At the r2SCAN+rVV10 level, TaMo₂TiTe₈ in Pmm2, No. 25 shows a density of states within about 0.4 eV of the Fermi level of 0.584 states/eV per atom.
At the PBEsol level, HfAg₂Rb₂Te₄ in C2/m, No. 12 (+2% equibiaxial strain in (001), other strain components zero) shows an energy relative to the unstrained cell of 5.394 meV/atom and a mean in-plane stress, positive in tension of 1.363 GPa.
According to optB88-vdW, S in R3̄m, No. 166 (under 1.5 GPa) has a volume of 20.5 Å³/atom. Experimentally, S (Fddd) at ambient pressure has a volume of 26.15 Å³/atom (293 K, diffraction).
According to LDA, Al₆Ga₂N₄Sb₃As in Cm, No. 8 (remark: doubtful: it includes the strain energy of another functional's geometry) has an energy of formation of -0.56 eV/atom.
At the HSE06+D3 level, C₄H₆O₂ in P2₁/c, No. 14 shows a lattice constant a of 8.207 Å, a lattice constant b of 10.13 Å, a lattice constant c of 10.01 Å, a density of 1.377 g/cm³, a mean distance to the nearest neighbour of 1.130 Å and a β of the conventional cell of 93.94 °. When C4H6O2 (P21/c) is measured, a = 3.806, b = 10.484, c = 11.629 Å (single crystal, 123 K, single-crystal X-ray diffraction, on the paper's own axes).
At the PBEsol level, Co₂Al₃Mo₃ in Pmm2, No. 25 shows a theoretical band gap of 0.00 eV.
At the PBEsol level, Ga₅Co₂Sr in Immm, No. 71 shows a bulk modulus of 75 GPa.
At the sX-LDA level, C₄H₅N₃O₂ in P1, No. 1 (under 6 GPa) shows a theoretical smallest direct gap of 2.502 eV.